Simulation summary

Q: What does PBEsol give for Al5P3Se3 (space group Pmm2)?
A: The volume is 22 Å³/atom.

Q: What does HISS+SOC give for ordered Ba0.5Ca0.5AgAs (space group No. 12)?
A: The volume is 25 Å³/atom.

Task: estimate the r2SCAN result for WMg3P3 (space group No. 63).
Answer: volume 18 Å³/atom

When NiSe2 (Pa-3) is measured, the volume is 17.67 Å³/atom (diffraction).
Q: What does rVV10 give for NiSe2 (nickel diselenide) (space group No. 164)?
A: The volume is 19 Å³/atom.

Task: estimate the HSE06 result for PbTe3 (space group No. 123).
Answer: volume 33 Å³/atom

Q: What does HSE12 give for InPt2Zn (space group No. 25)?
A: The volume is 16 Å³/atom.

Q: What does r2SCAN give for Ag2MgGeSe4 (space group No. 82) (-0.8% uniaxial strain parallel to [100])?
A: The volume is 26 Å³/atom.

In experiments on unstrained SnSe (Fm-3m), the volume is 27.27 Å³/atom (diffraction).
Task: estimate the PBEsol result for rock-salt SnSe (space group Fm-3m) (+2.4% uniaxial strain along [110]).
Answer: volume 26 Å³/atom

Task: estimate the LDA result for BaAu2Ga2 (space group I4/mmm) (+2.25% uniaxial strain along [001]).
Answer: volume 22 Å³/atom

Task: estimate the r2SCAN+D3(BJ) result for SbAsTe3 (space group C2/m).
Answer: volume 31 Å³/atom

Measurements on Cs2LiInCl6 (R-3m) find a volume of 28.02 Å³/atom (diffraction).
Task: estimate the PET-OMat-S (machine-learned potential) result for Cs2LiInCl6 (space group P-3m1).
Answer: volume 31 Å³/atom

Experimentally, unstrained SrV2O6 (Pnma) has a volume of 12.49 Å³/atom (diffraction).
Task: estimate the r2SCAN+D3(BJ) result for SrV2O6 (strontium metavanadate) (space group No. 12) ((010)-plane biaxial strain: +2.4%).
Answer: volume 13 Å³/atom

Q: What does SevenNet-l3i5 (machine-learned potential) give for FeEuGe3 (space group No. 107)?
A: The volume is 19 Å³/atom.

Task: estimate the SevenNet-0 (machine-learned potential) result for PbBaBO3Br (space group No. 143).
Answer: volume 24 Å³/atom

Task: estimate the PET-OMat-S (machine-learned potential) result for PtPdW (space group No. 63).
Answer: volume 15 Å³/atom

Task: estimate the MACE-MPA-0 (machine-learned potential) result for IrPO4 (space group No. 109).
Answer: volume 10 Å³/atom